Simulation summary

We ran r2SCAN on Bi4Pb8I3Br (R-3m, No. 166) and found that its volume is 37.1 Å³ per atom.
We ran HSE06 on a (0001) slab of Nb-Rh compound Nb4Rh (R-3m, No. 166) (13.8 Å film) (remark: doubtful: it includes the strain energy of another functional's geometry) and found that its specific surface energy is 3.39 J/m².
When a slab cut parallel to the (100) plane of ZrCo2P2 (zirconium cobalt phosphide) (about 7 Å thick (on the ordered crystal's own axes), with Cu for the outermost Co) is calculated with HSE06, the workfunction is 4.57 eV.
When a (100) film of NbPd (about 9 Å thick (on the ordered crystal's own axes), with V for the outermost Nb) is calculated with HSEsol (remark: doubtful), the workfunction is 4.03 eV.
When tellurium at the bromine position in Sc2S2BrI (Pmm2, No. 25) (1 in 4) is calculated with r2SCAN+D3(BJ), the cell length a is 3.848 Å, the lattice parameter b is 5.078 Å, the lattice constant c is 8.477 Å, the average distance from the dopant site to its 2 nearest neighbors is 2.907 Å and the ΔV/V (per-atom volumes) is 0.674 %.
We ran LDA on the Al5As3Sb2 (11-20) surface (R3m, No. 160) (8.3 Å film) and found that its CBM depth below vacuum is 4.42 eV.
We ran PBEsol on SrCu4Sn2 (I4/mcm) and found that its cell length a is 8.070 Å and its lattice constant c is 7.761 Å. Experiment gives it a = 8.176, c = 7.799 Å (single crystal, diffraction).
When the InSbO3 (11-20) surface (R3m, No. 160) (8.9 Å film) is calculated with r2SCAN (remark: doubtful: it includes the strain energy of another functional's geometry), the specific surface energy is 0.97 J/m².
When the (100) surface of RbLi2F3 (I4/mmm) (7.7 Å film) is calculated with MS-B86bl (remark: doubtful: it includes the strain energy of another functional's geometry), the specific surface energy is 0.27 J/m².
When ruthenium at the iridium position in Ba2Ir2BSn2 (C2/m, No. 12) (1 in 8) is calculated with r2SCAN, the electronic density of states near the Fermi level (within about 0.4 eV) is 0.378 states/eV per atom.
When the (100) surface of Pt8Ge (I4/mmm) (4.1 Å film) is calculated with MACE-MPA-0 (machine-learned potential), the specific surface energy is 1.91 J/m².
We ran LDA on Ni12Sn3Sb (nickel tin antimonide) (P4/mmm, No. 123) (remark: doubtful: it includes the strain energy of another functional's geometry) and found that its enthalpy of formation is -0.13 eV per atom.
We ran r2SCAN on silicon at the nitrogen position in Sc3NO3 (P21/m, No. 11) (1 in 4) and found that its total spin magnetic moment of the cell is 1 Bohr magnetons and its max. atomic spin moment ms is 0.303 Bohr magnetons.
We ran HSE06 on Rb3RhH6 (rubidium rhodium hydride) (Fm-3m, No. 225) and found that its cell length a is 8.726 Å, its ρ is 3.653 g cm⁻³, its average nearest-neighbor distance is 2.061 Å and its minimum distance between any two atoms is 1.665 Å.
When manganese at the nickel position in LaPdNi3B (lanthanum palladium nickel boride) (P6/mmm, No. 191) (1 in 18) is calculated with WC, the electronic density of states near the Fermi level (within about 0.4 eV) is 0.505 states/eV per atom, the degree of spin polarisation around EF is -9.63 %, the total spin magnetic moment of the cell is 2.778 Bohr magnetons and the max. atomic spin moment ms is 3.026 Bohr magnetons.
When a neutral silicon antisite on the germanium site (next to 1 C) in Ge3Si2C (P3m1, No. 156) (54-atom cell, from the pure elements) is calculated with r2SCAN, the E_form is -0.47 eV.